First-principles data

## BaZn(O<sub>2</sub>)<sub>2</sub> (I-42d, no. 122)
DD-r2SCANH with spin-orbit coupling results
calculated electronic band gap: 6.6 eV

## Yb2SiO4 (Fddd)
r²SCAN results
mean atomic volume: 13 Å3/atom

## Sr<sub>2</sub>CrOsO<sub>6</sub> (Pmma, no. 51)
r2SCAN+U results
mean atomic volume: 12 Å3/atom

## SiH<sub>2</sub>Cl<sub>2</sub> (Cmcm, no. 63)
r2SCAN+D4 results
crystallographic density D<sub>x</sub>: 1.60 g/cm³
E<sub>hull</sub> (compound itself excluded from the hull): 1 meV atom⁻¹

## C<sub>3</sub>PN<sub>3</sub> (R3m, no. 160)
r2SCAN+D4 results
mean atomic volume: 23 Å3/atom

## LiFeO<sub>2</sub> (I-42d, no. 122)
r²SCAN results
enthalpy of formation: -1.9 eV atom⁻¹
experiment: LiFeO2 (alloy, Fm-3m): formation enthalpy -750.7 kJ/mol (solution calorimetry)

## MnZnAs (P2<sub>1</sub>/m, no. 11)
r²SCAN results
enthalpy of formation: -0.2 eV atom⁻¹

## LiLaAl<sub>3</sub> (I-4m2, no. 119)
PBE results
magnetic moment: 0.0 μB/atom

## Ti<sub>3</sub>P (Pnma, no. 62)
r²SCAN results
crystallographic density D<sub>x</sub>: 4.68 g/cm³
E<sub>coh</sub>: 5.25 eV atom⁻¹
N(E<sub>F</sub>): 0.969 per eV per atom
experiment: Ti3P (P42/n): density 4.64 g/cm³ (X-ray)

## EuZnGe (P6<sub>3</sub>/mmc, no. 194)
r²SCAN results
magnetic moment: 2.3 μB/atom
experiment: saturation moment per atom 2.333 μB (hexagonal ZrBeSi-type, single crystal, in a saturating field, 1.8 K, SQUID magnetometry)

## CeBe<sub>3</sub>Ta<sub>4</sub>O<sub>12</sub> (P-1, no. 2)
r2SCAN+U results
crystallographic density D<sub>x</sub>: 8.74 g/cm³
N(E<sub>F</sub>): 0.076 per eV per atom

## Ba<sub>2</sub>Mn<sub>3</sub>As<sub>4</sub> (Ibam, no. 72)
r²SCAN results
crystallographic density D<sub>x</sub>: 5.55 g/cm³
E<sub>hull</sub> (compound itself excluded from the hull): 102 meV atom⁻¹
E<sub>coh</sub>: 3.69 eV atom⁻¹
N(E<sub>F</sub>): 0.28 per eV per atom

## ordered CaSe<sub>0.25</sub>S<sub>0.75</sub> (Pm-3m, no. 221)
r2SCAN+rVV10 results
mean atomic volume: 24 Å3/atom

## Zr5Sb3 (P63/mcm)
r2SCAN+rVV10 results
maximum local magnetic moment: 0.22 Bohr magnetons
J<sub>s</sub>: 0.09 T
spin polarization ratio at the Fermi energy (absolute value): 22 %

## K<sub>3</sub>Ni<sub>2</sub>F<sub>8</sub> (Pmma, no. 51)
HSE06 results
mean atomic volume: 15 Å3/atom

## V<sub>2</sub>Ni<sub>3</sub>Ge (P6<sub>3</sub>/mmc, no. 194)
r²SCAN results
enthalpy of formation: -0.3 eV atom⁻¹

## ScNbN<sub>2</sub> (R3m, no. 160)
HSE06 results
calculated electronic band gap: 0.6 eV

## CoMoO5P (Pnma)
r2SCAN+U results
largest altermagnetic splitting between spin-up and spin-down bands: 0.10 eV
average altermagnetic spin splitting: 0.014 eV
E(lowest non-altermagnetic order) − E(lowest altermagnetic order): 3.6 meV per magnetic atom

## ordered MnSe<sub>0.5</sub>S<sub>0.5</sub> (R-3m, no. 166)
HSE06 results
maximum local magnetic moment: 4.44 Bohr magnetons
J<sub>s</sub>: 0.00 T
min(E<sub>non</sub>-FM) − E<sub>FM</sub>: -67 meV per magnetic atom

## cubic double perovskite RuCrSr2O6
r²SCAN results
magnetic moment: 0.0 μB/atom

## Li<sub>2</sub>Fe<sub>5</sub>S<sub>8</sub> (C2, no. 5)
r²SCAN results
magnetic moment: 0.3 μB/atom

## CsCuZrS<sub>3</sub> (Cmcm, no. 63)
r²SCAN results
crystallographic density D<sub>x</sub>: 4.40 g/cm³
E<sub>hull</sub> (compound itself excluded from the hull): -102 meV atom⁻¹
E<sub>coh</sub>: 4.69 eV atom⁻¹

## Cs2TlBiF6 (Fm-3m)
HSE06 results
calculated electronic band gap: 4.1 eV

## RbHfF<sub>5</sub> (P4/mmm, no. 123)
r²SCAN results
enthalpy of formation: -3.8 eV atom⁻¹